formula, symmetry, case, method, remark, result, measured
tetragonal Ni4ZrS4, "I-42m, No. 121", -, DFT-PBEsol, -, elastic constant C33 151.7 GPa; elastic constant C44 22.51 GPa; VRH Poisson's ratio 0.399; longitudinal sound speed in the polycrystalline material 5.373 km s⁻¹; transverse elastic wave velocity in the polycrystal 2.203 km s⁻¹; θD^el 293.5 K, -
Ca2Fe2N3, C2/m, -1.6% uniaxial strain along [010], DFT-r2SCAN, -, cell volume per atom 12.2 Å3/atom, -
trigonal SnCdPbTe3, "P3m1, No. 156", "(0001) biaxial strain, ε = +3.6%", DFT (LDA), -, average DOS within approximately ±0.2 eV of the Fermi level 0.047 states/eV per atom, -
orthorhombic Si8C2SnGe5, "Fmm2, No. 42", -, SOGGA11, -, average DOS within approximately ±0.4 eV of the Fermi level 0.170 states/eV per atom, -
Nb2Co3Al, Cmmm, -, DFT-r2SCAN, -, calculated band gap 0.00 eV, -
Pb3Sn2HgTe6, C2/m, -, DFT-PBEsol, -, E_form -0.28 eV/atom, -
orthorhombic carbon ditelluride, "Cmce, No. 64", pressure: 6 GPa, r2SCAN+D3(BJ), -, lowest ω_opt(Γ) (< 0 if imaginary) -55.26 cm^-1, -
In3Al2As2Sb3, Cm, -, DFT-r2SCAN, -, cell volume per atom 30.0 Å3/atom, -
rhombohedral Hg2CdMgSe4, "R3m, No. 160", -, mBJ, -, conduction-band effective mass 0.11 m₀, -
monoclinic V3CuO8, "C2/m, No. 12", "(010) biaxial strain, ε = -1%", DFT-PBEsol, doubtful: the result may have an error that comes from the set-up or the analysis, magnetization M 0.00 μB/atom, -
tetragonal Au4In2SbP, "I4/mmm, No. 139", -, PET-OMat-S (machine-learned potential), without LO-TO splitting, highest optical phonon frequency at Γ 234 cm^-1, -
orthorhombic Zr2MoN, "Immm, No. 71", -, DFT (LDA), -, average DOS within approximately ±0.2 eV of the Fermi level 0.736 states/eV per atom; Fermi-surface average of vF 3.068 10⁵ m/s, -
tetragonal MoNb4Hf4, "I4/mmm, No. 139", +1.2% axial strain in the [100] direction, DFT-PBEsol, -, cell volume per atom 18.9 Å3/atom, -
Y2CrAlO6, P4/mmm, -, DFT-HSE06, not the ground state, K0 217 GPa, -
trigonal Al2InN2Sb, "P3m1, No. 156", -, DFT-r2SCAN, -, cell volume per atom 18.1 Å3/atom, -
Ba2SnTe3, P-3m1, -, rSCAN, doubtful: it includes the strain energy of another functional's geometry, E_form -1.41 eV/atom, -
trigonal Al2TiY3O9, "P-3m1, No. 164", -, PBEsol+DMFT, -, largest screened d-shell local moment in the paramagnetic phase 0.860 Bohr magnetons; maximum equal-time d-shell moment 1.376 Bohr magnetons, -
orthorhombic CoSr2O3H, "Immm, No. 71", -, DFT-PBEsol, -, K0 126 GPa, -
rhombohedral Zn2PbMg2Te5, "R3m, No. 160", -, PET-MAD-S 1.6 (machine-learned potential), without LO-TO splitting, highest optical phonon frequency at Γ 281 cm^-1, -
orthorhombic CoRuMoW, "Pmm2, No. 25", -, OFR2, -, cell volume per atom 13.7 Å3/atom, -
monoclinic Ga2SSe2, "C2/m, No. 12", fixed Sc2SSe2 cell, AM05, doubtful, direction-averaged hole mass mh (harmonic mean) 0.565 m₀, -
trigonal YLi3As2, "P-3m1, No. 164", -, SevenNet-l3i5 (machine-learned potential), -, lowest ω_opt(Γ) (< 0 if imaginary) 109.9 cm^-1, -
tetragonal NbK2Br4I2, "I4/mmm, No. 139", -, PET-OMat-S (machine-learned potential), -, cell volume per atom 37.5 Å3/atom, -
tetragonal Nb2Si3C5, "I-4m2, No. 119", "(001) biaxial strain, ε = -2.4%", TM, -, average DOS within approximately ±0.2 eV of the Fermi level 0.266 states/eV per atom, -
Y4ScP5, I4/m, -, WC, -, average DOS within approximately ±0.2 eV of the Fermi level 0.117 states/eV per atom, -
orthorhombic SnCdPb2Te4, "Cccm, No. 66", -, BEEF-vdW, doubtful: it includes the strain energy of another functional's geometry, E_form -0.34 eV/atom, -
hexagonal NiMg2, -, -, EAM (force field), doubtful: it relaxed to a cell whose proportions differ from the given one's by over 8%, cell volume per atom 19.2 Å3/atom, volume 17.17 Å³/atom (diffraction)
orthorhombic BiIn2Sr2, "Cmmm, No. 65", -, AM05, -, average DOS within approximately ±0.2 eV of the Fermi level 0.479 states/eV per atom, -
BaCaMnO4, I4mm, +1% uniaxial strain along [001], DFT-r2SCAN, -, magnetization M 0.00 μB/atom, -
monoclinic Co6IrCu2Ru6, "Cm, No. 8", +0.8% axial strain in the [001] direction, DFT-PBEsol, not the ground state, average DOS within approximately ±0.4 eV of the Fermi level 1.344 states/eV per atom; spin polarisation of the electronic states near the Fermi level -12.56 %; maximum local spin moment 1.384 Bohr magnetons; strain energy 0.997 meV per atom; axial stress under uniaxial loading (tensile positive) 3.252 GPa, -
rhombohedral Zr2Hf2N3, "R3m, No. 160", +1.6% axial strain in the [0001] direction, PET-MAD-S 1.6 (machine-learned potential), -, cell volume per atom 13.7 Å3/atom, -
tetragonal ReW8, "I4/mmm, No. 139", fixed Nb8Re cell, DFT-PBEsol, -, K0 218 GPa, -